Computed values

Calculations on the (11-20) face of GaAl2P3 (No. 156) (5.8 Å thin film) with DFT (PBEsol) yield a theoretical Eg of 0.39 eV. With DFT (PBEsol), we obtain for 1T-Li2MnO2 a cell length a of 3.169 Å, a lattice parameter c of 5.234 Å, a density of 3.678 g/cc, a mean nearest-neighbour distance of 1.997 Å and a closest atom–atom distance of 1.937 Å. Experimentally, it has a = 3.195, c = 5.303 Å (diffraction).